formula	symmetry	experiment	functional	result
Ba2Zn5Ga3	P-4m2, tetragonal	-	r2SCAN meta-GGA	imaginary part of the interband dielectric function at 3 eV 12; imaginary part of the interband dielectric function at 5 eV 5.1
La2In3	Fdd2, orthorhombic	-	r2SCAN meta-GGA	n(In 5p) per atom summed over filled states 2.1; indium 5p band centre (filled states only, Fermi level at zero) -2.04 eV
GaGeAsSe	P3m1	-	r2SCAN+rVV10	n(Ga 4s) per atom summed over filled states 1.1; DOS-weighted average of E − E_VBM over occupied Ga 4s states -7.64 eV; n(Ga 4p) per atom summed over filled states 1.8; n(Ge 4s) per atom summed over filled states 1.3; DOS-weighted average of E − E_VBM over occupied Ge 4s states -9.44 eV; n(Ge 4p) per atom summed over filled states 2.6
La2Zn3In5	Ibam, orthorhombic	-	r2SCAN meta-GGA	mean Bader atomic volume of lanthanum 25.5 Å³; mean Bader atomic volume of zinc 19.5 Å³; mean Bader atomic volume of indium 25.7 Å³
parkerite (Ni3Bi2S2)	-	volume 18.28 Å³/atom (diffraction)	r2SCAN meta-GGA	cell volume per atom 18.4 Å³/atom
CsZnNpSe3	Cmcm, orthorhombic	-	r2SCAN+rVV10	effective electron mass in the a direction 0.24 m_0; electron effective mass along c 1.1 m_0; electron effective mass me* along the b direction 2.2 m_0
Sr5Se7	P-1	-	r2SCAN+rVV10	energy above the convex hull 121 meV/atom; cohesive energy 4.25 eV/atom; density ρ 4.37 g/cm^3
MgAu2Al2	Pmmn, orthorhombic	-	r2SCAN meta-GGA	Au 5d partial density of states at the Fermi level per eV per Au atom 0.060; Al 3p partial density of states at the Fermi level per eV per Al atom 0.37